Computed values

HgCl₂ (corrosive sublimate) (space group R3̄m, rhombohedral), lattice fixed to that of CdCl₂ by DFT (LDA) => calculated direct band gap 2.035 eV [measured: unstrained HgCl2 (Pnma): band gap 4.4 eV]
Sr₂AsI (space group R3̄m, rhombohedral) by rev-vdW-DF2 => bulk modulus B0 29 GPa
LaAuSi (space group P6₃mc, hexagonal) by SevenNet-l3i5 (machine-learned potential) (remark: doubtful) => second-order elastic constant C44 29.01 GPa, polycrystalline Poisson's ratio ν (Hill average) 0.337, longitudinal sound speed in the polycrystalline material 3.800 km s⁻¹, transverse acoustic velocity vT in polycrystalline form 1.884 km s⁻¹, Debye temperature from elastic constants 219.3 K
Ag₆CdIn (space group P4/mmm, tetragonal) by WC => V/N 17.6 Å³ per atom
ordered Al₀.₅Ga₀.₅ (space group Cmcm, orthorhombic), lattice fixed to that of AlSb by DFT (LDA) => lowest optical phonon frequency at Γ (imaginary shown as negative) -45.78 1/cm
Pt₃Au₈ (space group C2/m, monoclinic) by DFT-PBEsol => E_f 0.03 eV atom⁻¹
Hf4N (space group Cmce) by DFT-PBEsol => electronic DOS in a window of about ±0.2 eV centered on the Fermi energy 0.608 states/eV per atom
PbSnSTe (space group P2/m, monoclinic) by PET-OMAD-S (machine-learned potential) => V/N 28.3 Å³ per atom
BaIrIn₂ (space group Cmcm, orthorhombic), P = 1 GPa by DFT-PBEsol => V/N 24.5 Å³ per atom [measured: BaIrIn2 (Cmcm) at ambient pressure: volume 25.71 Å³/atom (diffraction)]
Ta₂Co₃Cu (space group R3̄m, rhombohedral) by DFT-r2SCAN => bulk modulus B0 254 GPa
Sr₂SnO₄ (distrontium stannate) (space group P4₂/ncm, tetragonal), under biaxial strain of +3.6% in the (001) plane, other dimensions fixed by DFT-HSE06 => calculated electronic band gap 3.93 eV [measured: unstrained Sr2SnO4 (Cmce): optical gap 4.6 eV (roughly, at an unstated temperature, by optical absorption)]
TiSn₃S₇Se (space group R3m, rhombohedral), +1% [0001] uniaxial strain by DFT-HSE06 => calculated direct band gap 1.435 eV, strain energy 0.564 meV/atom, applied uniaxial stress (σ > 0 for tension) 0.890 GPa
Pd₆Pt (space group C2/m, monoclinic), lattice fixed to that of Rh₆Pt by MS1 => electronic DOS in a window of about ±0.2 eV centered on the Fermi energy 1.736 states/eV per atom
C₅H₅NSe₃ (space group P1̄, triclinic) by r2SCAN+D3(BJ) => conduction-band effective mass 0.84 mₑ
ordered In₀.₈Al₀.₂P₀.₈Sb₀.₂ (space group R3m, rhombohedral), -0.5% [0001] uniaxial strain by GFN1-xTB (tight binding) => V/N 26.3 Å³ per atom
TiNiCu₂ (space group F4̄3m, cubic) by DFT-PBEsol => V/N 12.1 Å³ per atom